Benchmark for LiInMo2O8 (P21/c)

### Volume
| source | value | notes |
|---|---|---|
| measured | 14.73 Å³/atom | diffraction |
| DFT-r2SCAN | 14.87 Å³/atom | calculated |